Computed values

Y2CdO4 (I4/mmm) (under an applied pressure of 4 GPa) was studied in LAK, where its calculated E_gap equals 0.76 eV. Within r2SCAN+rVV10, Li2MnCoP2 (P-4m2) (-1% (001) biaxial strain) is found to have a calculated E_gap of 0.00 eV. InGa3Se3S (P3m1) (-1% (0001) biaxial strain) was studied in HSE06@PBE, where its calculated E_gap equals 1.64 eV. Within B3LYP, GaScO3 (R-3) is found to have a calculated E_gap of 6.47 eV. InSc2N3 (P-3m1) (in the unit cell of YSc2N3) was studied in B3LYP, where its calculated E_gap equals 2.52 eV. Within HSE06@PBE, LuYGa2O6 (P4/mmm) is found to have a calculated E_gap of 4.67 eV. Within revPBE, WMo2Ni2 (C2/m) (+2% uniaxial deformation along [100]) is found to have a calculated E_gap of 0.00 eV. Within HSE06@PBE, HfSiO4 (C2/c) (on the lattice of GeSiO4) is found to have a calculated E_gap of 6.03 eV. Experiment gives unstrained HfSiO4 (amorphous) a band gap of 6.0 eV. Within GFN1-xTB (tight binding), SnSi11 (P3m1) (-1.5% (0001) biaxial strain) is found to have a calculated E_gap of 0.00 eV. GeSi5N8 (I-4) (+2% (001) biaxial strain) was studied in LDA, where its calculated E_gap equals 3.41 eV. InB5N6 (Cm) was studied in LAK, where its calculated E_gap equals 3.05 eV. Within LDA, ScGe2SbTe5 (P3m1) (-0.75% (0001) biaxial strain) is found to have a calculated E_gap of 0.42 eV. PbCd3Te4 (R3m) was studied in LDA, where its calculated E_gap equals 0.80 eV. anatase (titania) (-1% (110) biaxial strain) was studied in GFN1-xTB (tight binding), where its calculated E_gap equals 1.71 eV. Measurements on unstrained TiO2 (anatase, I41/amd) find a band gap of 3.2 eV (bulk value). MgZnHf2O6 (R3) was studied in GW (G0W0 from PBE), where its calculated E_gap equals 6.36 eV. hafnium zirconate (P-4m2) was studied in PBE0@PBE, where its calculated E_gap equals 6.95 eV. Within HSE06, half-Heusler HfPdSn (F-43m) is found to have a calculated E_gap of 0.65 eV. Sb3GaAs4 (R3m) was studied in PBE+D3(BJ), where its calculated E_gap equals 0.19 eV. InAlSb2 (R3m) (under an applied pressure of 8 GPa) was studied in PBE, where its calculated E_gap equals 0.75 eV. aluminium tantalate (Cmmm) (-1% (100) biaxial strain) was studied in HSE06@PBE, where its calculated E_gap equals 3.68 eV. Within revPBE, TiTaO4 (I-4m2) (-1% uniaxial deformation along [100]) is found to have a calculated E_gap of 0.00 eV. Ge2In2O5 (P-3m1) was studied in HSE06@PBE, where its calculated E_gap equals 1.07 eV. dilithium trisulfide (Cmc2_1) was studied in r2SCAN+D3(BJ), where its calculated E_gap equals 1.79 eV. Cd3SnSe4 (Cmmm) (on the lattice of Cd3ZnSe4) was studied in vdW-DF-cx, where its calculated E_gap equals 0.00 eV. RuCoSi4 (R-3m) (under an applied pressure of 7.5 GPa) was studied in LDA, where its calculated E_gap equals 0.00 eV. Within PBE, GeZr3O8 (I4/mmm) (in the unit cell of NbZr3O8) is found to have a calculated E_gap of 0.00 eV. Sc4AlN5 (I4/mmm) (at 2.5 GPa) was studied in HSE06, where its calculated E_gap equals 1.05 eV. Within r²SCAN, Na2V3S6Te (P-62m) (+2.25% [0001]/[1-100] shear strain) is found to have a calculated E_gap of 0.00 eV. Within PBE0@PBE, ZrSnS2Se2 (C2) (+3% uniaxial strain along [010]) is found to have a calculated E_gap of 2.68 eV. Within GW (G0W0 from PBE), NBT (Cmm2) (under an applied pressure of 4 GPa) is found to have a calculated E_gap of 3.93 eV. When NaBiTi2O6 (alloy, R3c) at ambient pressure is measured, the band gap is 3.26 eV (diffuse reflectance). Within HSE06, TiSSe (P3m1) (on the lattice of HfSSe) is found to have a calculated E_gap of 0.83 eV. Within PBE, CoAl5 (P2/m) is found to have a calculated E_gap of 0.00 eV.